MS2 gives calcium zinc oxysulfide (space group #186) a formation energy of -1.92 eV/atom.
HSE06 gives CrB-type HfPt a formation energy of -1.26 eV/atom. Experimentally, it has a formation enthalpy of -226 kJ/mol (experimental value quoted from Gachon et al.).
LDA gives alpha-BFO a formation energy of -1.43 eV/atom.
r2SCAN+rVV10 predicts that layered cesium antimony iodide has a formation energy of -1.03 eV/atom.
BEEF-vdW predicts that tetragonal thallium monosulfide (space group #140) has a formation energy of -0.23 eV/atom. Measurements on it find a formation enthalpy of -0.2732 eV/atom (298 K).
optB86b-vdW predicts that AlH3 (space group R-3c) has a formation energy of -0.06 eV/atom. Experiment gives AlH3 (R-3c) a formation enthalpy of -11.4 kJ/mol.
PBE+D3 predicts that bismuth copper oxyselenide (space group #129) has a formation energy of -0.68 eV/atom.
vdW-DF2 gives Li2MoO3(TeO3) (space group P21/c) a formation energy of -2.08 eV/atom.
B3LYP predicts that Tl2BiP2S7 (space group #15) (remark: it relaxed far from the starting structure) has a formation energy of -0.44 eV/atom.
PBEsol predicts that tetragonal Heusler Rh2FeSn has a formation energy of -0.27 eV/atom.
HSEsol predicts that terbium tetraboride (space group #127) has a formation energy of -0.67 eV/atom.
r²SCAN predicts that D022 TaPd3 (space group #139) has a formation energy of -0.46 eV/atom. Experiment gives it a formation enthalpy of -144.4 kJ/mol (direct synthesis calorimetry at 1473 K).
HSE06+D3 gives Au2HfAl (space group #225) a formation energy of -0.54 eV/atom.
rev-vdW-DF2 predicts that LuNiSi3 (space group #65) has a formation energy of -0.66 eV/atom.
PBEsol predicts that full-Heusler Ni2HfSn (space group Fm-3m) has a formation energy of -0.53 eV/atom.
r²SCAN predicts that palladium thiophosphate (space group #164) has a formation energy of -0.40 eV/atom.
optB88-vdW gives ScPd (space group #221) a formation energy of -0.95 eV/atom. Measurements on it find a formation enthalpy of -179 kJ/mol.
revTPSS gives tetragonal CsAuCl3 perovskite a formation energy of -1.04 eV/atom.
rev-vdW-DF2 predicts that L12 ScPt3 (space group Pm-3m) has a formation energy of -1.08 eV/atom. As measured, it has a formation enthalpy of -380 kJ/mol.
r2SCAN+D4 gives rock-salt barium telluride a formation energy of -2.12 eV/atom. When it is measured, the formation enthalpy is -266 kJ/mol (NaCl type (B1), 298 K).
PET-OMat (a learned potential that was trained on PBE), at its own relaxed structure and not DFT's predicts that orthorhombic germanium(IV) sulfide (space group #43) has a formation energy of -0.33 eV/atom. Measurements on GeS2 (P21/c) find a formation enthalpy of -125 kJ/mol (at 298 K, by fluorine bomb calorimetry).
HSE06 gives galaxite (manganese aluminum oxide) a formation energy of -2.84 eV/atom. In experiments on it, the formation enthalpy is -501.4 kcal/mol (spinel, 298 K).
MACE-MPA-0 (a learned potential that was trained on PBE), at its own relaxed structure and not DFT's predicts that CrCl2 (space group Pnnm) has a formation energy of -0.93 eV/atom. Measurements on it find a formation enthalpy of -94.5 kcal/mol (orthorhombic, 298 K).
PBE0 gives strontium hydroxide (space group #62) a formation energy of -1.90 eV/atom. In the lab, it shows a formation enthalpy of -959.4 kJ/mol (298 K).
LAK gives pyrite-type SiAs2 (space group Pa-3) a formation energy of 0.17 eV/atom. Experiment gives SiAs2 (Pbam) a formation enthalpy of -11.1 kJ/mol (298 K, direct synthesis drop calorimetry).
BEEF-vdW predicts that beta-gallium(II) sulfide (space group #194) has a formation energy of -0.67 eV/atom. In experiments on it, the formation enthalpy is -209.2 kJ/mol (298.15 K).
HSE06 gives 2H-SnS2 (space group P-3m1) a formation energy of -0.43 eV/atom. Measurements on it find a formation enthalpy of -40 kcal/mol (berndtite).
vdW-DF-cx gives YbFe2O4 (space group #166) a formation energy of -1.93 eV/atom.
r2SCANh gives MgTe2O5 (space group #60) a formation energy of -1.59 eV/atom.
r2SCAN+rVV10 gives YAuGe (space group #186) a formation energy of -0.93 eV/atom.
r2SCAN-L predicts that CoP3 (space group Im-3) has a formation energy of -0.49 eV/atom. When it is measured, the formation enthalpy is -65 kcal/mol, or -0.705 eV/atom (298 K).
r2SCAN0 gives P2Se5 (space group P21/c) a formation energy of -0.06 eV/atom.